DFT results

Within r²SCAN, YRuPO in P4/nmm, No. 129 (+0.5% biaxial strain in the (001) plane) is found to have a unit-cell edge length a of 3.984 angstrom, a c-axis length of 7.889 angstrom, a D_calc of 6.283 g/cm3, a mean NN distance of 2.282 angstrom, a minimum first-shell coordination distance d_min of Ru of 2.311 angstrom and a largest Ru–ligand distance in the first coordination shell of 2.311 angstrom.
Within HSE, tetragonal SrHfO3 (-0.75% uniaxial strain along [110]) is found to have a unit-cell edge length a of 5.712 angstrom, a c-axis length of 8.268 angstrom, a D_calc of 7.734 g/cm3, a mean NN distance of 2.172 angstrom, a minimum first-shell coordination distance d_min of Hf of 2.056 angstrom and a largest Hf–ligand distance in the first coordination shell of 2.070 angstrom. Experiment gives unstrained SrHfO3 (perovskite) a density of 7.74 g/cm³ (from unit-cell volume).
Within HSE06+D3, AsNS2F6 in C2/m, No. 12 (at 4 GPa) is found to have a unit-cell edge length a of 9.111 angstrom, a unit-cell parameter b of 5.980 angstrom, a c-axis length of 5.064 angstrom, a D_calc of 3.214 g/cm3, a mean NN distance of 1.656 angstrom and a minimum first-shell coordination distance d_min of As of 1.734 angstrom. Measurements on AsNS2F6 (C2/m) find a = 9.554, b = 6.597, c = 5.302 Å (single crystal, 293 K, single-crystal X-ray diffraction, on the paper's own axes). Measurements on AsNS2F6 (monoclinic, C2/m) at ambient pressure find a density of 2.66 g/cm³ (single crystal, 293 K, X-ray density, X-ray diffraction).
Within r²SCAN, CrCo in P4/mmm is found to have a unit-cell edge length a of 2.448 angstrom, a c-axis length of 3.506 angstrom, a D_calc of 8.769 g/cm3, a mean NN distance of 2.448 angstrom and a d_min(Co–any atom) of 2.448 angstrom.
Within r²SCAN, SrCuTeO6 in P-31c (+0.8% biaxial strain in the (0001) plane) is found to have a unit-cell edge length a of 5.142 angstrom, a c-axis length of 10.75 angstrom, a D_calc of 5.056 g/cm3, a mean NN distance of 1.995 angstrom, a minimum first-shell coordination distance d_min of Te of 1.924 angstrom and a largest Te–ligand distance in the first coordination shell of 1.924 angstrom.
MgCd2ZnTe4 in R3m, No. 160 (-2.25% biaxial strain in the (0001) plane) was studied in r²SCAN, where its unit-cell edge length a equals 4.435 angstrom, its c-axis length equals 90.83 angstrom, its D_calc equals 5.311 g/cm3, its mean NN distance equals 2.735 angstrom, its minimum first-shell coordination distance d_min of Cd equals 2.787 angstrom and its largest Cd–ligand distance in the first coordination shell equals 2.824 angstrom.
Hf3Pt2NiAl3 in P-62m, No. 189 (+2.4% uniaxial strain along [0001]) was studied in r²SCAN, where its unit-cell edge length a equals 6.975 angstrom, its c-axis length equals 3.588 angstrom, its D_calc equals 11.70 g/cm3, its mean NN distance equals 2.623 angstrom, its minimum first-shell coordination distance d_min of Hf equals 2.786 angstrom and its largest Hf–ligand distance in the first coordination shell equals 3.078 angstrom.
Within r2SCAN+D3(BJ), Hf2SnS4Te2 in P3m1, No. 156 is found to have a unit-cell edge length a of 3.748 angstrom, a c-axis length of 18.75 angstrom, a D_calc of 6.255 g/cm3, a mean NN distance of 2.634 angstrom, a minimum first-shell coordination distance d_min of S of 2.525 angstrom and a largest S–ligand distance in the first coordination shell of 2.601 angstrom.
Y4HfRh5 in P4/mmm was studied in r²SCAN, where its unit-cell edge length a equals 3.337 angstrom, its c-axis length equals 17.40 angstrom, its D_calc equals 8.984 g/cm3, its mean NN distance equals 2.887 angstrom, its minimum first-shell coordination distance d_min of Hf equals 2.796 angstrom and its largest Hf–ligand distance in the first coordination shell equals 2.796 angstrom.
Within GGA-PBEsol, ZrGeO4 in I4_1/amd, No. 141 is found to have a unit-cell edge length a of 6.707 angstrom, a c-axis length of 6.265 angstrom, a D_calc of 5.370 g/cm3 and a mean NN distance of 1.813 angstrom. When ZrGeO4 (I41/amd) is measured, a = 6.694, c = 6.265 Å (powder, X-ray diffraction).
SrTiO3 in I4/m (+1% biaxial strain in the (001) plane) was studied in GGA-PBEsol, where its unit-cell edge length a equals 12.33 angstrom, its c-axis length equals 3.701 angstrom, its D_calc equals 4.330 g/cm3, its mean NN distance equals 1.935 angstrom, its minimum first-shell coordination distance d_min of Ti equals 1.794 angstrom and its largest Ti–ligand distance in the first coordination shell equals 1.928 angstrom. Experimentally, unstrained SrTiO3 (Pm-3m) has a density of 5.13 g/cm³ (specific gravity).
AuCl3 in P2_1/c, No. 14 (-1% biaxial strain in the (001) plane) was studied in HSE06+D3, where its unit-cell edge length a equals 6.643 angstrom, its unit-cell parameter b equals 11.14 angstrom, its c-axis length equals 6.705 angstrom, its D_calc equals 4.464 g/cm3, its mean NN distance equals 2.267 angstrom and its minimum first-shell coordination distance d_min of Au equals 2.241 angstrom. When AuCl3 (P21/c) is measured, a = 6.57, b = 11.04, c = 6.44 Å (X-ray cell quoted from Acta Cryst. 11, on the paper's own axes). When unstrained AuCl3 (monoclinic, P21/c) is measured, the density is 4.7 g/cm³ (298 K).